r2SCAN run on rhombohedral B2AlN3 in R3 finished: calculated smallest direct gap = 5.825 eV
optB88-vdW run on karrooite (magnesium dititanate) in Cmcm, ε_biax = +2% in the (100) plane, all other strains zero finished: calculated smallest direct gap = 2.828 eV; vs experiment: unstrained MgTi2O5 (Cmcm): band gap = 3.6 eV (298 K)
LDA run on K2NiF4-type barium orthoplumbate, [001]–[110] shear strain: +5.4% finished: calculated smallest direct gap = 1.507 eV
B3LYP run on tetragonal Hg3SeTe2 in I-4m2, at the lattice parameters of Cd3SeTe2 finished: calculated smallest direct gap = 0.259 eV
optB88-vdW run on monoclinic TaY2SbO8 in Cm finished: calculated smallest direct gap = 3.563 eV
HSE06@PBE run on Mo2SeS3, two-dimensional (2D) nanosheet, +2.4% uniaxial strain along the shortest lattice vector, other dimensions fixed finished: calculated smallest direct gap = 2.149 eV
PBE0@PBE run on rhombohedral CdHgZr2S6 (cadmium mercury zirconium sulfide) in R32, ε_biax = +1.6% in the (0001) plane, all other strains zero finished: calculated smallest direct gap = 2.919 eV
PBE run on TiSi3O8 in Immm finished: calculated smallest direct gap = 1.772 eV
rev-vdW-DF2 run on rhombohedral GeSi9 in R3m, under uniaxial strain of +1.6% in the [0001] direction finished: calculated smallest direct gap = 1.562 eV
HSE06 run on trigonal GaIn3Se3S in P3m1, +1% biaxial strain parallel to (0001) finished: calculated smallest direct gap = 0.961 eV
PBE+D3(BJ) run on rhombohedral indium(II) sulfide in R3m, at the lattice parameters of InSe finished: calculated smallest direct gap = 0.399 eV; vs experiment: unstrained InS (Pnnm): smallest direct gap = 2.45 eV (single crystal, 290 K, electroreflectance)
GW (G0W0 from PBE) run on tetragonal MgZnO2 (magnesium zinc oxide) in P-4m2, ε_biax = +2.4% in the (001) plane, all other strains zero finished: calculated smallest direct gap = 3.347 eV; vs experiment: MgZnO2 (alloy, P63mc): band gap = 4.5 eV (film)
r2SCAN run on monoclinic LaLuTa2O8 (lanthanum lutetium tantalum oxide) in C2, +1% biaxial strain parallel to (001) finished: calculated smallest direct gap = 4.628 eV
HSE06 run on hexagonal WMoS4 (tungsten molybdenum sulfide) in P-6m2 finished: calculated smallest direct gap = 1.999 eV; vs experiment: WMoS4 (alloy, P63/mmc): smallest direct gap = 1.92 eV (80 K, reflectance)
r²SCANh run on ZrTeO4 in Cmmm finished: calculated smallest direct gap = 2.608 eV
HSE06@PBE run on monoclinic Sn5Ge3O8 in Cm finished: calculated smallest direct gap = 2.458 eV
GW (G0W0 from PBE) run on hexagonal Ca2H3AsO6 in P-62m finished: calculated smallest direct gap = 3.052 eV
HSE06 run on In5GaN6 in P3m1 finished: calculated smallest direct gap = 0.861 eV
HSE06@PBE run on GeSiO4 in Cmmm, +1% biaxial strain in the (100) plane finished: calculated smallest direct gap = 4.333 eV
GLLB-SC run on orthorhombic GaAlN2 (gallium aluminum nitride) in Pmn2_1, under uniaxial strain of +2.4% in the [100] direction finished: calculated smallest direct gap = 4.316 eV
PBEsol run on tetragonal Ca4SeTe3 in P-4m2 finished: calculated smallest direct gap = 2.348 eV
HSEsol run on hexagonal AgLi2CuS2 (silver lithium copper sulfide) in P-6m2, under 12 GPa pressure finished: calculated smallest direct gap = 1.021 eV
PBE run on InSb3Se2Te4, two-dimensional (2D) nanosheet finished: calculated smallest direct gap = 0.860 eV
PBEsol run on Hf4Ti2SiGeO16 in P-4m2 finished: calculated smallest direct gap = 3.842 eV